First-principles data

Experiment gives unstrained TiN (B1, Fm-3m) a Debye temperature of 636 K (calorimetric, computed per mole of metal atoms only, low-temperature specific heat). Experiment gives unstrained TiN (Fm-3m) a longitudinal speed of sound of 9.4 km/s (Brillouin scattering) and a transverse speed of sound of 5.72 km/s (Brillouin scattering). At the MACE-MPA-0 (machine-learned potential) level, TiN (Fm-3m) (on the lattice of TiC) shows an aggregate compressional wave velocity V$_{P}$ of 8.732 km s⁻¹, a v$_{t}$ (polycrystal) of 5.214 km s⁻¹ and a Debye characteristic temperature from elastic data of 793.1 K.

At the PBEsol level, VZrSe$_{4}$ (Pc, #7) shows a magnetic moment per atom of 0.17 Bohr magnetons per atom.

At the r2SCAN level, Ni$_{2}$Ru$_{3}$CoSi$_{3}$ (I$\bar{4}$m2, #119) shows a formation energy of 0.02 eV atom⁻¹.

According to GLLB-SC, a sheet of Mo2SeS3 (+1.2% uniaxial strain along a shortest lattice vector) has a calculated E$_{g}$ (direct) of 2.299 eV.

At the PBE level, NbHfC$_{2}$ (P4/mmm, #123) shows a DOS within ~0.4 eV of E$_{F}$ of 0.298 states/eV per atom and a configurational energy (R$\bar{3}$m ordering taken as zero) of 16.81 meV per atom.

According to SCAN, Nb$_{4}$AsP$_{3}$ (Pmm2, #25) (remark: doubtful: it includes the strain energy of another functional's geometry) has a formation energy of -0.99 eV atom⁻¹.

According to PBEsol, sarcopside-type Ni$_{3}$P$_{2}$O$_{8}$ (at 3 GPa) has a magnetic moment per atom of 0.46 Bohr magnetons per atom.

According to Stillinger-Weber (force field), ZnHgSe$_{2}$ (P3m1, #156) has a bulk modulus B$_{0}$ of 59 GPa.

At the PET-OMAD-S (machine-learned potential) level, InGa2As3 (I-4m2) (+2.4% biaxial strain in the (001) plane, other dimensions held) shows a lowest ω$_{opt}$(Γ) (< 0 if imaginary) of 57.04 cm^-1.

At the PW91 level, ZnNi$_{4}$Zr (F$\bar{4}$3m, #216) (+0.8% uniaxial strain along [001]) shows a DOS within ~0.2 eV of E$_{F}$ of 0.612 states/eV per atom.

According to vdW-DF-C09, ZrHfSr$_{2}$N$_{4}$ (C2/m, #12) (+4.5% uniaxial strain along [100], other dimensions held) has a total energy per atom referenced to zero strain of 30.31 meV per atom and a tension-positive uniaxial stress of 14.72 GPa.

According to rev-vdW-DF2, AlB$_{3}$N$_{3}$P (Imm2, #44) (at 1.5 GPa) has a m$_{h}$* (harmonic average over directions) of 0.546 m0.

According to rSCAN, Cs$_{5}$SeCl$_{3}$ (P$\bar{6}$2m, #189) has a calculated E$_{g}$ (direct) of 1.331 eV.

According to HSE06@PBE, a sheet of Bi2Te2Se (+3% biaxial strain in its plane) (remark: doubtful) has an IP of 6.36 eV.

At the SevenNet-0 (machine-learned potential) level, Fe4Co5Ni (Cmmm) (remark: doubtful: it relaxed to a cell whose proportions differ from the given one's by over 8%) shows a formation energy of 0.00 eV atom⁻¹.

At the PET-MAD-S 1.6 (machine-learned potential) level, Na2AuSn (F-43m) shows a formation energy of -0.34 eV atom⁻¹.

According to PBEsol, In$_{3}$BP$_{4}$ (P$\bar{4}$3m, #215) has a Hill shear modulus of 40.99 GPa, a VRH Young's modulus of 105.4 GPa, a c$_{11}$ of 119.1 GPa, a c$_{12}$ of 63.78 GPa and a c$_{44}$ of 53.34 GPa.

At the PBEsol level, LaScAl2O6 (P-3m1) shows a density ρ of 4.707 g/cc, a mean distance to the closest neighbouring atom of 1.932 angstrom, a lattice parameter a of 3.446 angstrom, a cell parameter along the c axis of 11.45 angstrom and a mean Sc-site bond distance (CN = 6) of 2.177 angstrom.

At the MACE-MPA-0 (machine-learned potential) level, Mg$_{2}$AsI (R3m, #160) (-1.5% uniaxial strain along [11-20]) shows a volume of 32.0 Å^3/atom.

According to PBEsol, Nb$_{2}$TaTi$_{2}$N$_{5}$ (C2/m, #12) has a calculated VBM–CBM gap of 0.00 eV.

According to PBE0@PBE, Mg$_{2}$C$_{2}$O$_{3}$S$_{3}$ (C2, #5) has a calculated VBM–CBM gap of 4.65 eV.

At the PET-OMAD-S (machine-learned potential) level, In$_{2}$PSb (R3m, #160) (remark: without LO-TO splitting) shows a highest Γ-point phonon frequency of 292 cm^-1.

According to PBEsol, MoTa$_{5}$C$_{3}$N$_{3}$ (P3m1, #156) (+1% uniaxial strain along [11-20]) has a lattice parameter a of 2.983 angstrom, a cell parameter along the c axis of 16.36 angstrom, a density ρ of 14.12 g/cc, a mean distance to the closest neighbouring atom of 2.180 angstrom, a shortest Ta–neighbor distance in the first coordination shell of 2.171 angstrom and a longest Ta–X distance (X = first-shell neighbor) of 2.246 angstrom.

According to HSE06, Zr$_{2}$PbSrO$_{6}$ (Pmm2, #25) (-0.8% biaxial strain in the (010) plane) has a calculated VBM–CBM gap of 4.70 eV.

At the PBE+U level, ZrTi3O8 (P3m1) shows a volume of 26.7 Å^3/atom.

At the PBEsol level, a sheet of Sn2Ge2Se5S3 (-1.2% biaxial strain in its plane) (remark: doubtful: the gap is so narrow that the bands may be inverted) shows an electron band mass of 0.36 m0.

According to PBE, Ge$_{4}$SSe$_{3}$ (Cm, #8) (remark: doubtful: it includes the strain energy of another functional's geometry) has a configurational energy (Pm ordering taken as zero) of -0.793 meV per atom.

According to mBJ, SrC$_{2}$ (I4/mmm, #139) (on the lattice of CaC2) has a calculated E$_{g}$ (direct) of 2.829 eV.

According to PBEsol, Zn$_{6}$S$_{5}$Se (P3m1, #156) (-3% biaxial strain in the (0001) plane, other dimensions held) has a m$_{h}$* (harmonic average over directions) of 0.401 m0, a total energy per atom referenced to zero strain of 24.14 meV per atom and a mean biaxial stress (tension positive) of -6.287 GPa.

In experiments on Ga2PAs (alloy, F-43m), the band gap is 2.0 eV (300 K). According to GW (G₀W₀@PBE), CuAu-ordered Ga$_{2}$PAs has a calculated VBM–CBM gap of 1.54 eV.

At the HSE06@PBE level, AlGa$_{4}$InP$_{6}$ (P3m1, #156) shows a calculated E$_{g}$ (direct) of 1.804 eV.

At the PBE level, SnBi$_{2}$PbO$_{6}$ (P4/mmm, #123) shows a formation energy of -0.81 eV atom⁻¹.